DFT results

[PET-OMAD-S (machine-learned potential)] CrB-type CaSi, +0.8% (001) biaxial strain (remark: without LO-TO splitting): ω_max(Γ) = 382 cm^-1; vs measured: CaSi (Cmcm): highest zone-centre phonon = 355.9 cm⁻¹ (film, micro-Raman at room temperature)
[PBEsol] CuInPd2 [P3m1]: softest optical mode frequency at q = 0 (negative if unstable) = 69.77 cm^-1, ab-plane electron-phonon resistivity at 300 K = 9.410 uOhm cm, phonon-limited resistivity along the c axis at 300 K = 14.56 uOhm cm, electron-phonon coupling constant λ = 0.276, conduction-electron mean free path at 300 K = 11.19 nm
[PET-OMAD-S (machine-learned potential)] BInN2 [P-4m2]: bulk modulus B_0 = 213 GPa
[PET-OMAD-S (machine-learned potential)] 2H-AgAlO2: bulk modulus B_0 = 165 GPa
[rev-vdW-DF2] GaN3Sc2 [I4/mmm]: volume per atom = 10.9 Å³ per atom
[PBEsol] TaNbCo6 [P-6m2]: electrical resistivity at 300 K = 11.8 uOhm cm
[LDA] hcp Ru [P6_3/mmc]: volume per atom = 13.1 Å³ per atom; vs measured: volume = 13.55 Å³/atom (diffraction)
[r2SCAN+rVV10] graphite (C) [P63/mmc], +4.5% shear strain between [1-100] and [11-20]: calculated band gap = 0.00 eV; vs measured: unstrained C (graphite, P63/mmc): band gap = 0.0 eV (0 K)
[SevenNet-0 (machine-learned potential)] delta′-NNb [P6_3/mmc], +1% (0001) biaxial strain: volume per atom = 11.1 Å³ per atom; vs measured: unstrained NNb (P63/mmc): volume = 10.55 Å³/atom (diffraction)
[LDA] Mg2Si [Fm-3m], +1% biaxial strain in the (110) plane: strain-induced change in total energy = 1.430 meV atom⁻¹, mean in-plane normal stress in the tension-positive convention = 1.336 GPa
[r2SCAN] hcp K [P63/mmc]: ab-plane electron-phonon resistivity at 300 K = 3.230 uOhm cm, phonon-limited resistivity along the c axis at 300 K = 3.298 uOhm cm, conduction-electron mean free path at 300 K = 70.77 nm; vs measured: K (Im-3m): resistivity = 7.19 μΩ cm (293 K), resistivity = 6.3 μΩ cm (273 K)
[HSE06] NbRu2Sb2Ta [P-4m2] (remark: doubtful: it includes the strain energy of another functional's geometry): alloy formation enthalpy from the F-43m parent compounds TaRuSb and NbRuSb = -1.410 meV atom⁻¹
[revPBE] CaF2-type Al2Pt, +3% (110) biaxial strain (remark: doubtful): strain-induced change in total energy = 13.82 meV atom⁻¹
[PBEsol] RuMoN [I-4m2]: average DOS within approximately ±0.2 eV of the Fermi level = 0.778 states/eV per atom, polarization-averaged intraband plasma energy = 4.173 eV, Drude plasma frequency for light polarized in the basal plane = 4.226 eV, ω_p ∥ c = 4.066 eV, product of resistivity and electron mean free path, averaged over directions = 9.216 10⁻¹⁶ Ω m², basal-plane ρλ = 8.959 10⁻¹⁶ Ω m²
[PET-OMAD-S (machine-learned potential)] perovskite-type BRh3Sc: bulk modulus B_0 = 201 GPa
[r2SCAN] O3-NaO2Sc [R-3m], -1% (0001) biaxial strain: hole effective mass (harmonic mean over directions) = 1.030 m_e, strain-induced change in total energy = 2.666 meV atom⁻¹, mean in-plane normal stress in the tension-positive convention = -3.518 GPa
[PET-OMAD-S (machine-learned potential)] α-cristobalite O2Si, 3 GPa: bulk modulus B_0 = 28 GPa; vs measured: O2Si (P43212) at ambient pressure: bulk modulus = 16.4 GPa (Hill average of Brillouin-scattering elastic constants)
[PW91] GePtZr [F-43m], -3% axial strain in the [110] direction: volume per atom = 19.8 Å³ per atom; vs measured: unstrained GePtZr (Pnma): volume = 16.91 Å³/atom (295 K, diffraction)
[PBEsol] AgZnPS4 [I-4]: Debye temperature derived from elastic moduli = 262.6 K
[PBEsol] C2HfSi [P-4m2], -3% uniaxial deformation along [100], cell otherwise fixed: average nearest-neighbour interatomic distance = 1.963 angstrom, distance from carbon to the closest atom in its first coordination shell = 1.902 angstrom, distance from C to its farthest first-shell neighbor = 2.123 angstrom
[PBEsol] AlCNb2 MAX phase [P6_3/mmc], -1.5% (10-10) biaxial strain: unit cell dimension c = 13.64 angstrom, D_calc = 6.650 g/cc, average nearest-neighbour interatomic distance = 2.320 angstrom, distance from niobium to the closest atom in its first coordination shell = 2.155 angstrom, distance from Nb to its farthest first-shell neighbor = 2.174 angstrom, out-of-plane strain normal to (10-10) = 1.052 %; vs measured: unstrained AlCNb2 (MAX phase, P63/mmc): a = 3.1, c = 13.8 Å; unstrained AlCNb2 (P63/mmc): density = 6.44 g/cm³ (ceramic)
[PBE] δ-AlHO2 [Pmn2_1], -1.5% (001) biaxial strain: calculated band gap = 6.08 eV
[PET-OMAD-S (machine-learned potential)] B1 HK: shear modulus (VRH average) = 10.78 GPa, Young's modulus E in the Hill approximation = 25.75 GPa, elastic stiffness c11 = 30.97 GPa, elastic stiffness c12 = 5.63 GPa, elastic stiffness c44 = 9.67 GPa, Poisson's ratio (Hill) = 0.195
[HSE06@PBE] wurtzite SZn, +2.25% (0001) biaxial strain: calculated band gap = 3.32 eV; vs measured: unstrained SZn (2H, P63mc): band gap = 3.91 eV (2 K, gap at Gamma)